DFT results

calcite-type ferric borate (-1% uniaxial strain along [0001]) was studied in r2SCAN, where its a-axis length equals 4.634 Å, its unit-cell parameter c equals 14.30 Å, its ρ equals 4.295 g/cm3, its average nearest-neighbor distance equals 1.508 Å, its minimum first-shell distance around Fe equals 2.022 Å and its maximum first-shell bond length around iron equals 2.022 Å. When unstrained FeBO3 (calcite type, R-3c) is measured, a = 4.628, c = 14.488 Å (298 K, X-ray powder diffraction). When unstrained FeBO3 (trigonal, R-3c) is measured, the density is 4.28 g/cm³ (298 K, X-ray density). Within r2SCAN, Ta5Ga3 [I4/mcm] (+1.6% biaxial strain in the (110) plane) is found to have an a-axis length of 10.25 Å, a unit-cell parameter c of 5.177 Å, a ρ of 13.61 g/cm3, an average nearest-neighbor distance of 2.675 Å, a minimum first-shell distance around Ga of 2.589 Å and a maximum first-shell bond length around gallium of 2.993 Å. As measured, unstrained Ta5Ga3 (I4/mcm) has a = 10.22, c = 5.112 Å (single crystal, 293 K, single-crystal X-ray diffraction). BaSrMg2In6 [C222] (-4.5% biaxial strain in the (001) plane) was studied in r2SCAN, where its a-axis length equals 6.435 Å, its length of lattice vector b equals 12.08 Å, its unit-cell parameter c equals 6.977 Å, its ρ equals 5.892 g/cm3, its average nearest-neighbor distance equals 2.955 Å and its minimum first-shell distance around Ba equals 3.501 Å. IrCo5Ni4 [P3m1] was studied in r2SCAN, where its a-axis length equals 2.540 Å, its unit-cell parameter c equals 20.12 Å, its ρ equals 10.65 g/cm3 and its average nearest-neighbor distance equals 2.454 Å. Within r2SCAN, V5CoSi2 [P-4m2] is found to have an a-axis length of 4.608 Å, a unit-cell parameter c of 4.634 Å, a ρ of 6.241 g/cm3 and an average nearest-neighbor distance of 2.375 Å. Au2AgSn4 [R-3m] was studied in r2SCAN, where its a-axis length equals 4.550 Å, its unit-cell parameter c equals 28.16 Å, its ρ equals 9.638 g/cm3, its average nearest-neighbor distance equals 2.827 Å, its minimum first-shell distance around Ag equals 2.794 Å and its maximum first-shell bond length around silver equals 2.952 Å. HfO (hafnium monoxide) [P-62m] (-2% uniaxial strain along [11-20]) was studied in r2SCAN, where its a-axis length equals 5.199 Å, its unit-cell parameter c equals 3.195 Å, its ρ equals 13.12 g/cm3, its average nearest-neighbor distance equals 2.149 Å, its minimum first-shell distance around O equals 2.103 Å and its maximum first-shell bond length around oxygen equals 2.243 Å. LiCa2AgCl6 [R3] was studied in HSE06, where its a-axis length equals 6.819 Å, its unit-cell parameter c equals 18.64 Å, its ρ equals 2.705 g/cm3, its average nearest-neighbor distance equals 2.618 Å, its minimum first-shell distance around Cl equals 2.526 Å and its maximum first-shell bond length around chlorine equals 3.014 Å. CsNaZnS2 [C2/c] (+3% uniaxial strain along [100]) was studied in HSE06, where its a-axis length equals 8.088 Å, its length of lattice vector b equals 12.02 Å, its unit-cell parameter c equals 6.508 Å, its ρ equals 3.522 g/cm3, its average nearest-neighbor distance equals 2.685 Å and its minimum first-shell distance around S equals 2.380 Å. TiCo6Ge6 [P6/mmm] (-1.5% uniaxial strain along [0001]) was studied in r2SCAN, where its a-axis length equals 5.011 Å, its unit-cell parameter c equals 7.488 Å, its ρ equals 8.537 g/cm3, its average nearest-neighbor distance equals 2.394 Å, its minimum first-shell distance around Ti equals 2.497 Å and its maximum first-shell bond length around titanium equals 3.125 Å. Within r2SCAN, Hf5ZrSe8 [P1] (+1% uniaxial strain along [001]) is found to have an a-axis length of 7.249 Å, a length of lattice vector b of 7.372 Å, a unit-cell parameter c of 7.502 Å, a ρ of 8.685 g/cm3, an average nearest-neighbor distance of 2.672 Å and a minimum first-shell distance around Se of 2.637 Å. Within r2SCAN, Hf4InGa [Cmmm] (+1.2% uniaxial strain along [010]) is found to have an a-axis length of 4.795 Å, a length of lattice vector b of 10.84 Å, a unit-cell parameter c of 4.802 Å, a ρ of 11.96 g/cm3, an average nearest-neighbor distance of 2.976 Å and a minimum first-shell distance around In of 2.977 Å. In4N2PAs [Pmm2] (at 1.5 GPa) was studied in r2SCAN, where its a-axis length equals 3.875 Å, its length of lattice vector b equals 7.764 Å, its unit-cell parameter c equals 5.438 Å, its ρ equals 6.020 g/cm3, its average nearest-neighbor distance equals 2.306 Å and its minimum first-shell distance around N equals 2.234 Å. PbZn4Te5 [R-3m] (at 1 GPa) was studied in r2SCAN, where its a-axis length equals 4.117 Å, its unit-cell parameter c equals 51.13 Å, its ρ equals 7.344 g/cm3, its average nearest-neighbor distance equals 2.885 Å, its minimum first-shell distance around Pb equals 3.165 Å and its maximum first-shell bond length around lead equals 3.165 Å. Within r²SCAN+D3(BJ), TiMo2Se6 [P3m1] is found to have an a-axis length of 3.360 Å, a unit-cell parameter c of 19.19 Å, a ρ of 6.317 g/cm3, an average nearest-neighbor distance of 2.536 Å, a minimum first-shell distance around Se of 2.531 Å and a maximum first-shell bond length around selenium of 2.539 Å. Within r2SCAN, C40 tungsten disilicide (+1% uniaxial strain along [0001]) is found to have an a-axis length of 4.569 Å, a unit-cell parameter c of 6.678 Å, a ρ of 9.903 g/cm3, an average nearest-neighbor distance of 2.581 Å, a minimum first-shell distance around W of 2.593 Å and a maximum first-shell bond length around tungsten of 2.662 Å. When unstrained WSi2 (CrSi2 type (C40), P6222) is measured, the density is 10.12 g/cm³ (X-ray density). When unstrained WSi2 (hexagonal, P6222) is measured, a = 4.614, c = 6.414 Å.